Calculated properties

Cu₂HgPbS₄ (I-42m, tetragonal), +2% (001) biaxial strain by DFT (r2SCAN) -> lattice parameter a 5.740 Å, lattice parameter c 10.90 Å, ρ 6.132 g/cm^3, average nearest-neighbor distance 2.383 Å, shortest S nearest-neighbour distance 2.313 Å, largest S–ligand distance in the first coordination shell 2.611 Å
Hf2ZrCN2 (P3m1) by DFT (r2SCAN) -> lattice parameter a 3.248 Å, lattice parameter c 7.946 Å, ρ 11.17 g/cm^3, average nearest-neighbor distance 2.259 Å, shortest Zr nearest-neighbour distance 2.308 Å, largest Zr–ligand distance in the first coordination shell 2.370 Å
zinc-blende cadmium telluride (F-43m, cubic), under uniaxial strain of +0.5% in the [111] direction by DFT (r2SCAN) -> lattice parameter a 6.563 Å, ρ 5.640 g/cm^3, average nearest-neighbor distance 2.841 Å, shortest Cd nearest-neighbour distance 2.841 Å, largest Cd–ligand distance in the first coordination shell 2.844 Å, avg. transverse strain εT -0.146 %; vs observed: unstrained CdTe (cubic, F-43m): a = 6.477 Å, density 5.86 g/cm³
HfRh₂Ga (Immm, orthorhombic) by DFT (r2SCAN) -> lattice parameter a 4.205 Å, lattice constant b 4.208 Å, lattice parameter c 6.910 Å, ρ 12.33 g/cm^3, average nearest-neighbor distance 2.721 Å, mean bond length at the Hf site for 12-fold coordination 2.806 Å
Pd₃Au (I4/mmm, tetragonal), under 4 GPa by DFT (r2SCAN) -> lattice parameter a 3.937 Å, lattice parameter c 7.856 Å, ρ 14.08 g/cm^3, average nearest-neighbor distance 2.781 Å, shortest Au nearest-neighbour distance 2.781 Å, largest Au–ligand distance in the first coordination shell 2.784 Å
CaMgScIn (F-43m, cubic) by DFT (r2SCAN) -> lattice parameter a 7.397 Å, ρ 3.679 g/cm^3, average nearest-neighbor distance 3.203 Å
Ti2Pt2GeSi (R3m) by DFT (r2SCAN) -> lattice parameter a 4.177 Å, lattice parameter c 20.49 Å, ρ 9.439 g/cm^3, average nearest-neighbor distance 2.537 Å
GaAsS₄ (I-4, tetragonal), under 1.5 GPa by DFT (r2SCAN) -> lattice parameter a 5.457 Å, lattice parameter c 9.173 Å, ρ 3.318 g/cm^3, average nearest-neighbor distance 2.193 Å, shortest As nearest-neighbour distance 2.176 Å, largest As–ligand distance in the first coordination shell 2.176 Å
Cu₂Al₃ (P-3m1, trigonal) by DFT (r2SCAN) -> lattice parameter a 4.101 Å, lattice parameter c 4.991 Å, ρ 4.751 g/cm^3, average nearest-neighbor distance 2.456 Å, shortest Cu nearest-neighbour distance 2.446 Å, largest Cu–ligand distance in the first coordination shell 2.856 Å; vs observed: a = 4.106, c = 5.094 Å (powder)
tetragonal strontium hafnate by DFT (r2SCAN) -> lattice parameter a 5.743 Å, lattice parameter c 8.294 Å, ρ 7.628 g/cm^3, average nearest-neighbor distance 2.183 Å, mean bond length at the Hf site for 6-fold coordination 2.076 Å; vs observed: SrHfO3 (perovskite): density 7.74 g/cm³ (from unit-cell volume)
AuCu2 (C2/m) by DFT-PBEsol -> lattice parameter a 9.838 Å, lattice constant b 2.748 Å, lattice parameter c 6.178 Å, ρ 13.49 g/cm^3, average nearest-neighbor distance 2.534 Å, cell angle beta (conventional cell) 107.3 deg
MgRhZn (Pm, monoclinic) by DFT-PBEsol -> lattice parameter a 4.321 Å, lattice constant b 3.075 Å, lattice parameter c 6.853 Å, ρ 7.252 g/cm^3, average nearest-neighbor distance 2.589 Å, cell angle beta (conventional cell) 104.4 deg
In4Al2P3Sb3 (P3m1), -0.8% uniaxial strain along [11-20] by DFT (r2SCAN) -> lattice parameter a 4.319 Å, lattice parameter c 21.19 Å, ρ 4.741 g/cm^3, average nearest-neighbor distance 2.571 Å, shortest Al nearest-neighbour distance 2.364 Å, largest Al–ligand distance in the first coordination shell 2.669 Å
Ag2PbO2 (C2/c), -1.2% biaxial strain in the (010) plane by DFT (r2SCAN) -> lattice parameter a 8.564 Å, lattice constant b 9.071 Å, lattice parameter c 6.012 Å, ρ 8.600 g/cm^3, average nearest-neighbor distance 2.116 Å, shortest Ag nearest-neighbour distance 2.084 Å; vs observed: Ag2PbO2 (C2/c): b = 8.704 Å (crystal structure refinement, on the paper's own axes)
HfCu₂ (P6/mmm, hexagonal), +0.75% (0001) biaxial strain by DFT (r2SCAN) -> lattice parameter a 4.256 Å, lattice parameter c 2.852 Å, ρ 11.34 g/cm^3, average nearest-neighbor distance 2.585 Å, shortest Cu nearest-neighbour distance 2.457 Å, largest Cu–ligand distance in the first coordination shell 2.457 Å
hexagonal gallium(III) sulfide (P6₁, hexagonal), -1% (0001) biaxial strain by DFT (r2SCAN) -> lattice parameter a 6.412 Å, lattice parameter c 18.20 Å, ρ 3.622 g/cm^3, strain perpendicular to the (0001) plane 0.334 %; vs observed: unstrained Ga2S3 (P61): a = 6.385, c = 18.04 Å (diffraction structure determination); unstrained Ga2S3 (monoclinic, Cc): density 3.7 g/cm³ (298 K)
Mg3V2O8 (Cmce), +1.2% uniaxial strain along [001] by DFT (r2SCAN) -> lattice parameter a 6.014 Å, lattice constant b 11.40 Å, lattice parameter c 8.383 Å, ρ 3.498 g/cm^3, average nearest-neighbor distance 1.791 Å, shortest Mg nearest-neighbour distance 2.018 Å; vs observed: Mg3V2O8 (orthorhombic, Cmce): a = 6.065, b = 11.442, c = 8.316 Å (powder XRD, on the paper's own axes); unstrained Mg3V2O8 (orthorhombic, Cmce): density 3.473 g/cm³ (calculated from unit cell, X-ray)
MoSi2-type Au₂Al (I4/mmm, tetragonal), +2% (110) biaxial strain by DFT (r2SCAN) -> lattice parameter a 3.336 Å, lattice parameter c 8.967 Å, ρ 14.02 g/cm^3, average nearest-neighbor distance 2.690 Å, shortest Al nearest-neighbour distance 2.690 Å, largest Al–ligand distance in the first coordination shell 3.336 Å
ZrAs₂O₆F₂ (P-3m1, trigonal), under 4 GPa by HSE06+D3 -> lattice parameter a 5.714 Å, lattice parameter c 5.001 Å, ρ 4.405 g/cm^3, average nearest-neighbor distance 1.696 Å, shortest F nearest-neighbour distance 1.708 Å, largest F–ligand distance in the first coordination shell 1.708 Å
LaRuGeSi₂ (Fmm2, orthorhombic) by DFT (r2SCAN) -> lattice parameter a 6.066 Å, lattice constant b 6.075 Å, lattice parameter c 10.16 Å, ρ 6.545 g/cm^3, average nearest-neighbor distance 2.532 Å, mean bond length at the La site for 17-fold coordination 3.317 Å
Cd3Zn3S2Te4 (Cm) by DFT (r2SCAN) -> lattice parameter a 22.51 Å, lattice constant b 4.294 Å, lattice parameter c 7.071 Å, ρ 5.383 g/cm^3, average nearest-neighbor distance 2.539 Å, cell angle beta (conventional cell) 90.09 deg
Si₂CGe (P3m1, trigonal), +2.4% (0001) biaxial strain by DFT (r2SCAN) -> lattice parameter a 3.534 Å, lattice parameter c 5.858 Å, ρ 3.690 g/cm^3, average nearest-neighbor distance 2.058 Å, shortest C nearest-neighbour distance 1.919 Å, largest C–ligand distance in the first coordination shell 2.112 Å
PbSnSeS (Pmm2, orthorhombic), +2% (100) biaxial strain by DFT (r2SCAN) -> lattice parameter a 4.154 Å, lattice constant b 6.142 Å, lattice parameter c 8.822 Å, ρ 6.448 g/cm^3, average nearest-neighbor distance 2.866 Å, shortest Sn nearest-neighbour distance 2.707 Å
H₄FeO₂Br₂ (C2/m, monoclinic) by DFT-PBEsol -> lattice parameter a 7.824 Å, lattice constant b 8.623 Å, lattice parameter c 3.670 Å, ρ 3.431 g/cm^3, average nearest-neighbor distance 1.391 Å, cell angle beta (conventional cell) 100.3 deg
SrHgIn₂Ge (I4mm, tetragonal), -1.6% (110) biaxial strain by DFT-PBEsol -> lattice parameter a 4.723 Å, lattice parameter c 11.49 Å, ρ 7.655 g/cm^3, average nearest-neighbor distance 2.862 Å, shortest In nearest-neighbour distance 2.824 Å, largest In–ligand distance in the first coordination shell 2.866 Å
Ag₂In₃ (P-3m1, trigonal) by DFT (r2SCAN) -> lattice parameter a 4.730 Å, lattice parameter c 5.904 Å, ρ 8.130 g/cm^3, average nearest-neighbor distance 2.866 Å
delta′-niobium nitride (P6₃/mmc, hexagonal), under uniaxial strain of -0.75% in the [1-100] direction by DFT (r2SCAN) -> lattice parameter a 2.955 Å, lattice parameter c 5.587 Å, ρ 8.363 g/cm^3, average nearest-neighbor distance 2.204 Å, shortest N nearest-neighbour distance 2.204 Å, largest N–ligand distance in the first coordination shell 2.210 Å; vs observed: unstrained NbN (NaCl type, Fm-3m): density 8.4 g/cm³; unstrained NbN (δ (NbN II), hexagonal, P63/mmc): a = 2.968, c = 5.535 Å (X-ray powder diffraction)
HfMoCN (P31m, trigonal) by DFT (r2SCAN) -> lattice parameter a 5.292 Å, lattice parameter c 5.900 Å, ρ 10.46 g/cm^3, average nearest-neighbor distance 2.087 Å
krypton (Kr) (Pm-3n, cubic), under 6 GPa by HSE06+D3 -> lattice parameter a 6.333 Å, ρ 4.383 g/cm^3, average nearest-neighbor distance 3.260 Å, shortest Kr nearest-neighbour distance 3.166 Å, largest Kr–ligand distance in the first coordination shell 3.878 Å, relative volume change -45.59 %; vs observed: Kr (solid, Fm-3m) at ambient pressure: density 3.07 g/cm³ (solidified gas)
Pb₃S₂Br₂ (C2/m, monoclinic) by DFT (r2SCAN) -> lattice parameter a 13.98 Å, lattice constant b 4.229 Å, lattice parameter c 8.041 Å, ρ 6.018 g/cm^3, average nearest-neighbor distance 2.873 Å, cell angle beta (conventional cell) 100.9 deg
CuGaC₄N₄ (P-43m, cubic), under uniaxial strain of +0.75% in the [111] direction by DFT (r2SCAN) -> lattice parameter a 5.812 Å, ρ 2.008 g/cm^3, average nearest-neighbor distance 1.311 Å, shortest Cu nearest-neighbour distance 1.925 Å, largest Cu–ligand distance in the first coordination shell 1.927 Å, avg. transverse strain εT -0.345 %; vs observed: unstrained CuGaC4N4 (P-43m): a = 5.729 Å (X-ray powder diffraction)
K₂TlTaSe₄ (I-42m, tetragonal), -3.6% (001) biaxial strain by DFT (r2SCAN) -> lattice parameter a 7.749 Å, lattice parameter c 8.059 Å, ρ 5.349 g/cm^3, average nearest-neighbor distance 2.706 Å, shortest Se nearest-neighbour distance 2.404 Å, largest Se–ligand distance in the first coordination shell 2.404 Å